Simulation summary

According to PBE+U, orthorhombic F7 Fe1 K2 Ni1 in No. 74 has a volume of 14.9 Å³/atom.
At the GGA-PBEsol level, cubic Ba1 Zr3 in No. 225 shows a volume of 25.1 Å³/atom.
Measurements on Nb2 O5 (C2/c) find a volume of 11.91 Å³/atom (diffraction). According to SevenNet-0 (machine-learned potential), orthorhombic Nb2 O5 in No. 25 has a volume of 13.0 Å³/atom.
According to GGA-PBEsol, hexagonal Ni3 Pd1 in No. 187 has a volume of 11.7 Å³/atom.
At the CHGNet 0.3.0+D3(BJ) (machine-learned potential) level, Y2O2Te in I4/mmm (+1% biaxial strain in the (001) plane) shows a volume of 18.8 Å³/atom.
According to LDA, orthorhombic Si1 V1 in No. 65 has a volume of 12.4 Å³/atom.
According to PET-MAD-S 1.6 (machine-learned potential), Ag2FBr in Amm2 has a volume of 19.7 Å³/atom.
At the optB88-vdW level, SnPbSi6 in R3m (-1.5% biaxial strain in the (0001) plane) shows a volume of 23.7 Å³/atom.
Experiment gives ZrN (Fm-3m) a volume of 11.99 Å³/atom (diffraction). According to GGA-PBE, rock-salt ZrN in Fm-3m has a volume of 12.3 Å³/atom.
At the PET-OMat-S (machine-learned potential) level, Bi2InN3 in P-3m1 shows a volume of 15.7 Å³/atom.
According to GGA-PBEsol, BaSrZr2O6 in Amm2 has a volume of 14.4 Å³/atom.
At the GGA-PBEsol level, monoclinic Al4 Ga1 In1 N6 in No. 8 (-0.75% strain applied along the [010] axis) shows a volume of 11.3 Å³/atom.
As measured, Tc (P63/mmc) has a volume of 14.30 Å³/atom (diffraction). According to GGA-PBE, hexagonal close-packed Tc has a volume of 14.6 Å³/atom.
When Sb (Pm-3m) at ambient pressure is measured, the volume is 31.55 Å³/atom (diffraction). At the RPBE level, Sb in Pm-3m (at 1 GPa) shows a volume of 30.2 Å³/atom.
In experiments on unstrained TiRu (Pm-3m), the volume is 14.42 Å³/atom (diffraction). According to PET-OMAD-S (machine-learned potential), B2 TiRu in Pm-3m (-2.4% biaxial strain in the (001) plane) has a volume of 13.6 Å³/atom.
At the r2SCAN+rVV10 level, Pb3Sn3STe5 in Pmmm shows a volume of 31.7 Å³/atom.
According to GGA-PBEsol, monoclinic Cd1 O3 Sn1 in No. 12 (biaxial ε∥ = -1%, (010) plane) has a volume of 13.8 Å³/atom.
According to GGA-PBE, tetragonal Ge1 Si1 W1 in No. 107 has a volume of 14.6 Å³/atom.
According to GGA-PBEsol, hexagonal C1 In1 Sc1 Ta1 in No. 186 (biaxial ε∥ = -0.8%, (0001) plane) has a volume of 16.1 Å³/atom.
At the GGA-PBE level, cubic Al1 Co2 W1 in No. 225 shows a volume of 12.7 Å³/atom.
According to PET-OMat-S (machine-learned potential), hexagonal Co3 Ni1 in No. 194 has a volume of 10.8 Å³/atom.
At the SevenNet-0 (machine-learned potential) level, MgB2TiO6 in R-3 (+0.8% biaxial strain in the (11-20) plane) shows a volume of 9.5 Å³/atom.
At the MACE-MPA-0 (machine-learned potential) level, BaSrRu2O6 in Amm2 shows a volume of 13.2 Å³/atom.
At the PBE+D3(BJ) level, tetragonal As1 Ga4 P2 Sb1 in No. 111 shows a volume of 23.4 Å³/atom.